{"formula": "MnCoGe(11-20) slab", "sg": "P6_3/mmc", "case": "8.0 Å film", "xc": "GGA-PBEsol", "electron work function [eV]": 4.8}
{"formula": "graphite (carbon)", "sg": "P6_3/mmc", "case": "2D form, 5 layers", "experiment": "C (graphene, P63/mmc): work function = 4.6 eV (monolayer)", "xc": "LDA", "remark": "doubtful", "electron work function [eV]": 4.7}
{"formula": "C54 titanium disilicide(010) slab", "sg": "Fddd", "case": "8.2 Å film", "experiment": "TiSi2 (Fddd): work function = 4 eV", "xc": "LDA", "electron work function [eV]": 4.7}
{"formula": "delafossite PdCoO2(11-20) slab", "sg": "R-3m", "case": "4.2 Å film", "experiment": "PdCoO2 (R-3m): work function = 7.8 eV (single crystal, (0001) face, scanning tunnelling microscopy)", "xc": "GGA-PBEsol", "electron work function [eV]": 4.6}
{"formula": "CuO", "sg": "P42/mmc", "case": "(101) surface, 7.6 Å film", "experiment": "CuO (C2/c): work function = 5.34 eV (photoelectric threshold of semiconductor, surface possibly not fully clean)", "xc": "GGA-PBEsol", "electron work function [eV]": 5.4}
{"formula": "RuCuAl4(100) slab", "sg": "P4/nmm", "case": "6.2 Å film", "xc": "r2SCAN+SOC", "electron work function [eV]": 4.4}
{"formula": "B20 MnSi", "sg": "P213", "case": "(001) surface, 4.5 Å film", "xc": "GGA-PBEsol", "electron work function [eV]": 4.5}
{"formula": "B2 cobalt aluminide(110) slab", "case": "10.0 Å film", "xc": "r²SCAN", "electron work function [eV]": 4.9}
{"formula": "WGeSi", "case": "slab cut parallel to the (110) plane, about 14 Å thick, with Ti for the outermost Ge", "xc": "r²SCAN", "remark": "doubtful", "electron work function [eV]": 4.5}
{"formula": "cubic niobium carbide(110) slab", "case": "12.6 Å film", "experiment": "NbC (Fm-3m): work function = 3.8 eV", "xc": "GGA-PBE", "electron work function [eV]": 3.9}
{"formula": "silicon ditelluride", "case": "2D form", "xc": "LDA", "electron work function [eV]": 5.0}
{"formula": "trigonal Te", "sg": "P3221", "case": "(10-11) surface, 8.4 Å film", "experiment": "Te (P3121): work function = 4.73 eV (approximate, photoelectric threshold)", "xc": "LAK", "electron work function [eV]": 4.6}
{"formula": "LiNbO3-type LiOsO3", "sg": "R3c", "case": "(11-20) surface, 10.1 Å film", "xc": "GGA-PBEsol", "electron work function [eV]": 5.3}
{"formula": "Zr3C2", "sg": "R-3c", "case": "(0001) surface, 8.0 Å film", "xc": "GGA-PBE", "electron work function [eV]": 4.4}
{"formula": "CrCS(100) slab", "sg": "Pmn2_1", "case": "5.8 Å film", "xc": "GGA-PBEsol", "remark": "doubtful", "electron work function [eV]": 5.1}
{"formula": "MnVP2(010) slab", "sg": "Pmn2_1", "case": "10.6 Å film", "xc": "GGA-PBEsol", "remark": "doubtful", "electron work function [eV]": 4.8}
{"formula": "Ta2Nb2C3(11-20) slab", "sg": "R3m", "case": "6.2 Å film", "xc": "GGA-PBEsol", "electron work function [eV]": 3.9}
{"formula": "Hf3TiCN3(110) slab", "sg": "P4mm", "case": "11.3 Å film", "xc": "GGA-PBE", "electron work function [eV]": 2.6}
{"formula": "NbW3(010) slab", "sg": "Cmmm", "case": "4.5 Å film", "xc": "GGA-PBEsol", "electron work function [eV]": 4.7}
{"formula": "tantalum nitride", "case": "slab cut parallel to the (11-20) plane, about 7 Å thick", "xc": "r²SCAN", "electron work function [eV]": 4.6}
{"formula": "ThRu2B2(001) slab", "sg": "Fddd", "case": "10.0 Å film", "xc": "GGA-PBEsol", "electron work function [eV]": 3.4}
{"formula": "Y4SeSTe4(100) slab", "sg": "Imm2", "case": "4.4 Å film", "xc": "LDA", "electron work function [eV]": 5.2}
{"formula": "hexagonal diplatinum silicide(10-10) slab", "case": "22.5 Å film", "experiment": "Pt2Si (I4/mmm): work function = 5.17 eV (photoemission in ultrahigh vacuum)", "xc": "vdW-DF2", "electron work function [eV]": 5.1}
{"formula": "hexagonal close-packed manganese(0001) slab", "case": "12.0 Å film", "experiment": "Mn (I-43m): work function = 3.8 eV (photoelectric)", "xc": "LDA", "remark": "doubtful", "electron work function [eV]": 5.0}